Calculated properties

DFT-r2SCAN predicts that tetragonal Ru8Si [#139] (+2.4% uniaxial strain along [110]) has a lattice constant a of 8.074 Å, a lattice constant c of 3.754 Å, a density of 11.36 g/cm³, a mean distance to the nearest neighbour of 2.615 Å, a shortest distance from Ru to its first shell of neighbours of 2.606 Å and a longest distance from Ru to its first shell of neighbours of 2.756 Å.
DFT-PBEsol gives trigonal CsRbPdSi2 [#156] a lattice constant a of 5.994 Å, a lattice constant c of 6.674 Å, a density of 3.046 g/cm³ and a mean distance to the nearest neighbour of 2.717 Å.
DFT-HSE06 predicts that CdZn4S2Se3 [R3m] (-2.4% biaxial strain in the (0001) plane) has a lattice constant a of 3.917 Å, a lattice constant c of 50.12 Å, a density of 5.050 g/cm³, a mean distance to the nearest neighbour of 2.395 Å, a shortest distance from Zn to its first shell of neighbours of 2.331 Å and a longest distance from Zn to its first shell of neighbours of 2.460 Å.
r²SCAN+rVV10 predicts that trigonal H2Ca2O3 [#164] (-0.8% uniaxial strain along [11-20]) has a lattice constant a of 3.473 Å, a lattice constant c of 7.878 Å, a density of 2.641 g/cm³, a mean distance to the nearest neighbour of 1.562 Å, a shortest distance from Ca to its first shell of neighbours of 2.327 Å and a longest distance from Ca to its first shell of neighbours of 2.439 Å.
DFT-HSE06 gives monoclinic In3Al2Sb3As2 [#8] (+1% biaxial strain in the (001) plane) a lattice constant a of 14.70 Å, a lattice constant b of 4.429 Å, a lattice constant c of 10.68 Å, a density of 5.044 g/cm³, a mean distance to the nearest neighbour of 2.597 Å and a shortest distance from In to its first shell of neighbours of 2.662 Å.
DFT-HSE06 predicts that tetragonal LaVO4 has a lattice constant a of 7.459 Å, a lattice constant c of 6.517 Å, a density of 4.650 g/cm³ and a mean distance to the nearest neighbour of 1.832 Å. In the lab, it shows a = 7.458, c = 6.542 Å (X-ray diffraction).
DFT-r2SCAN gives Mo3RuIrPt [Amm2] (at 16 GPa) a lattice constant a of 8.819 Å, a lattice constant b of 2.716 Å, a lattice constant c of 14.21 Å, a density of 15.14 g/cm³, a mean distance to the nearest neighbour of 2.688 Å and a shortest distance from Pt to its first shell of neighbours of 2.708 Å.
DFT-r2SCAN predicts that V3Mo2Cr4 [P-3m1] has a lattice constant a of 4.171 Å, a lattice constant c of 7.688 Å, a density of 7.924 g/cm³, a mean distance to the nearest neighbour of 2.517 Å, a shortest distance from Mo to its first shell of neighbours of 2.545 Å and a longest distance from Mo to its first shell of neighbours of 2.941 Å.
DFT-r2SCAN predicts that orthorhombic PtPdSi [#38] (+1.5% uniaxial strain along [100]) has a lattice constant a of 3.613 Å, a lattice constant b of 11.15 Å, a lattice constant c of 6.423 Å, a density of 12.69 g/cm³, a mean distance to the nearest neighbour of 2.435 Å and a shortest distance from Pt to its first shell of neighbours of 2.383 Å.
r²SCAN+rVV10 predicts that tetragonal WOBr4 [#79] (-2.25% biaxial strain in the (001) plane) has a lattice constant a of 8.845 Å, a lattice constant c of 3.865 Å, a density of 5.706 g/cm³, a mean distance to the nearest neighbour of 2.226 Å, a shortest distance from Br to its first shell of neighbours of 2.455 Å and a longest distance from Br to its first shell of neighbours of 2.455 Å. Experiment gives unstrained WOBr4 (I4) a = 8.96, c = 3.93 Å.
DFT-PBEsol gives tetragonal Fe4Co3 [#139] (at 4 GPa) a lattice constant a of 2.781 Å, a lattice constant c of 19.52 Å, a density of 8.801 g/cm³, a mean distance to the nearest neighbour of 2.409 Å, a shortest distance from Co to its first shell of neighbours of 2.407 Å and a longest distance from Co to its first shell of neighbours of 2.411 Å.
HSE06+D3 gives hexagonal BiSeBr [#186] a lattice constant a of 4.134 Å, a lattice constant c of 13.11 Å, a density of 6.295 g/cm³ and a mean distance to the nearest neighbour of 2.905 Å. Measurements on BiSeBr (Pnma) find a density of 6.94 g/cm³ (298 K, X-ray).
DFT-r2SCAN gives rhombohedral Sc3VRu4 [#166] (-1.5% biaxial strain in the (0001) plane) a lattice constant a of 4.378 Å, a lattice constant c of 22.13 Å, a density of 8.003 g/cm³, a mean distance to the nearest neighbour of 2.657 Å, a shortest distance from Ru to its first shell of neighbours of 2.644 Å and a longest distance from Ru to its first shell of neighbours of 3.272 Å.
DFT-r2SCAN predicts that orthorhombic Ga7N3P3As [#44] has a lattice constant a of 3.618 Å, a lattice constant b of 3.618 Å, a lattice constant c of 34.91 Å, a density of 5.071 g/cm³ and a mean distance to the nearest neighbour of 2.165 Å.
DFT-r2SCAN gives trigonal AuPbBi [#156] a lattice constant a of 4.482 Å, a lattice constant c of 5.091 Å, a density of 11.50 g/cm³, a mean distance to the nearest neighbour of 2.863 Å and a shortest distance from Au to another atom of 2.830 Å.
rVV10 predicts that triclinic C2H14F4O5SZr [#2] has a lattice constant a of 7.227 Å, a lattice constant b of 8.256 Å, a lattice constant c of 9.251 Å, a density of 2.073 g/cm³ and a mean distance to the nearest neighbour of 1.204 Å.
DFT-r2SCAN gives La4NiPt3Sn2 [Cm] a lattice constant a of 8.622 Å, a lattice constant b of 7.732 Å, a lattice constant c of 7.711 Å, a density of 9.668 g/cm³, a mean distance to the nearest neighbour of 2.825 Å and a β of the conventional cell of 106.2 °.
DFT-r2SCAN gives monoclinic Ag2HgPbS2Te2 [#5] (-2% uniaxial strain along [010]) a lattice constant a of 13.94 Å, a lattice constant b of 6.029 Å, a lattice constant c of 6.264 Å, a density of 6.611 g/cm³, a mean distance to the nearest neighbour of 2.605 Å and a shortest distance from Pb to its first shell of neighbours of 2.586 Å.
DFT-r2SCAN predicts that tetragonal Hf3Ga2 [#127] (+2% biaxial strain in the (001) plane) has a lattice constant a of 7.370 Å, a lattice constant c of 3.530 Å, a density of 11.69 g/cm³, a mean distance to the nearest neighbour of 2.701 Å, a shortest distance from Ga to its first shell of neighbours of 2.557 Å and a longest distance from Ga to its first shell of neighbours of 2.924 Å.
DFT-PBEsol predicts that Fe3Al2 [Fdd2] (-1.6% biaxial strain in the (010) plane) has a lattice constant a of 8.420 Å, a lattice constant b of 12.39 Å, a lattice constant c of 4.531 Å, a density of 6.223 g/cm³, a mean distance to the nearest neighbour of 2.430 Å and a shortest distance from Al to its first shell of neighbours of 2.444 Å.
DFT-r2SCAN gives CdSr2RhO5 [Immm] (-0.75% biaxial strain in the (001) plane) a lattice constant a of 3.683 Å, a lattice constant b of 5.879 Å, a lattice constant c of 11.68 Å, a density of 6.180 g/cm³, a mean distance to the nearest neighbour of 2.158 Å and a shortest distance from Cd to its first shell of neighbours of 2.754 Å.
DFT-r2SCAN gives orthorhombic Al3In3P2N3Sb [#25] (+1% biaxial strain in the (100) plane) a lattice constant a of 3.885 Å, a lattice constant b of 10.49 Å, a lattice constant c of 5.454 Å, a density of 4.866 g/cm³, a mean distance to the nearest neighbour of 2.157 Å and a shortest distance from Sb to its first shell of neighbours of 2.571 Å.
DFT-HSE06 predicts that Na2Li2MgZnTe4 [Cm] has a lattice constant a of 17.21 Å, a lattice constant b of 4.534 Å, a lattice constant c of 7.870 Å, a density of 4.010 g/cm³, a mean distance to the nearest neighbour of 2.797 Å and a β of the conventional cell of 117.1 °.
r²SCAN+D3(BJ) predicts that monoclinic TaPCl [#8] (+1% biaxial strain in the (001) plane) has a lattice constant a of 16.51 Å, a lattice constant b of 3.356 Å, a lattice constant c of 6.536 Å, a density of 7.170 g/cm³, a mean distance to the nearest neighbour of 2.423 Å and a shortest distance from Ta to its first shell of neighbours of 2.419 Å.
DFT-PBEsol predicts that monoclinic AuIn [#11] has a lattice constant a of 3.621 Å, a lattice constant b of 4.272 Å, a lattice constant c of 5.599 Å, a density of 12.63 g/cm³, a mean distance to the nearest neighbour of 2.792 Å and a β of the conventional cell of 108.9 °.
DFT-HSE06 gives tetragonal NaCu2VS4 [#111] (+1.2% uniaxial strain along [110]) a lattice constant a of 5.459 Å, a lattice constant c of 6.858 Å, a density of 2.676 g/cm³, a mean distance to the nearest neighbour of 2.281 Å, a shortest distance from S to its first shell of neighbours of 2.168 Å and a longest distance from S to its first shell of neighbours of 2.313 Å.
DFT-PBEsol gives trigonal Mn2Fe3Al4 [#164] (at 4 GPa) a lattice constant a of 4.044 Å, a lattice constant c of 7.353 Å, a density of 6.144 g/cm³, a mean distance to the nearest neighbour of 2.374 Å, a shortest distance from Al to its first shell of neighbours of 2.397 Å and a longest distance from Al to its first shell of neighbours of 2.862 Å.
r²SCAN+D3(BJ) gives monoclinic C2H4N2O2 [#14] a lattice constant a of 3.421 Å, a lattice constant b of 6.165 Å, a lattice constant c of 8.822 Å, a density of 1.686 g/cm³, a mean distance to the nearest neighbour of 1.100 Å and a β of the conventional cell of 111.2 °. When it is measured, a = 3.493, b = 6.195, c = 8.952 Å (single crystal, 100 K, single-crystal X-ray diffraction, on the paper's own axes).
DFT-HSE06 gives Cs2SeS2 [Cmc21] (-1% uniaxial strain along [001]) a lattice constant a of 7.899 Å, a lattice constant b of 11.19 Å, a lattice constant c of 8.250 Å, a density of 3.725 g/cm³, a mean distance to the nearest neighbour of 2.746 Å and a shortest distance from S to its first shell of neighbours of 2.214 Å.
DFT-PBEsol predicts that orthorhombic CdTiO3 [#33] (-1.5% biaxial strain in the (010) plane) has a lattice constant a of 5.336 Å, a lattice constant b of 5.357 Å, a lattice constant c of 7.535 Å, a density of 6.422 g/cm³, a mean distance to the nearest neighbour of 1.989 Å and a shortest distance from Ti to its first shell of neighbours of 1.919 Å. In the lab, CdTiO3 (Pna21) shows a = 5.417, b = 5.348, c = 7.615 Å (diffraction, on the paper's own axes). In the lab, unstrained CdTiO3 (orthorhombic, Pnma) shows a density of 6.5 g/cm³ (298 K).
DFT-PBEsol gives tetragonal CrPt [#123] (-2% uniaxial strain along [001]) a lattice constant a of 2.671 Å, a lattice constant c of 3.742 Å, a density of 15.37 g/cm³, a mean distance to the nearest neighbour of 2.659 Å, a shortest distance from Pt to its first shell of neighbours of 2.659 Å and a longest distance from Pt to its first shell of neighbours of 2.671 Å.
DFT-r2SCAN gives monoclinic TaMo2W3Al2 [#5] (-0.5% biaxial strain in the (001) plane) a lattice constant a of 7.021 Å, a lattice constant b of 7.023 Å, a lattice constant c of 5.029 Å, a density of 13.10 g/cm³, a mean distance to the nearest neighbour of 2.563 Å and a shortest distance from Mo to its first shell of neighbours of 2.482 Å.